PET-OMat-S (machine-learned potential) gives In$_2$Ag$_3$Cu$_3$ in R$\bar{3}$m, No. 166 (+3% biaxial strain in the (10-10) plane) a volume of 17 Å³ per atom.
PET-OMAD-S (machine-learned potential) predicts that Nb$_4$GeC$_3$ in P6$_3$/mmc, No. 194 has a volume of 13 Å³ per atom.
HSE06 hybrid DFT gives bismuth niobate in Cmc2$_1$, No. 36 (+1.5% biaxial strain in the (001) plane) a volume of 14 Å³ per atom. Experimentally, unstrained BiNbO4 (P-1) has a volume of 13.55 Å³/atom (diffraction).
DFT (PBEsol) predicts that Ca2CoCuO4 in Immm (Immm order with 100% unlike pairs) has a volume of 12 Å³ per atom.
PET-OMat-S (machine-learned potential) predicts that ordered In$_{0.25}$Al$_{0.5}$Ga$_{0.25}$P$_{0.75}$Sb$_{0.25}$ in Pm, No. 6 has a volume of 24 Å³ per atom.
r2SCAN meta-GGA gives ordered CaAl$_{0.5}$Ga$_{0.5}$N in P4mm, No. 99 a volume of 16 Å³ per atom.
vdW-DF-cx gives face-centered cubic nickel (+1.5% uniaxial strain along [111]) a volume of 11 Å³ per atom. Experimentally, unstrained Ni (Fm-3m) has a volume of 10.94 Å³/atom (293 K, diffraction).
rev-vdW-DF2 gives MoVPtS$_6$ in Cm, No. 8 (at 2 GPa) a volume of 17 Å³ per atom.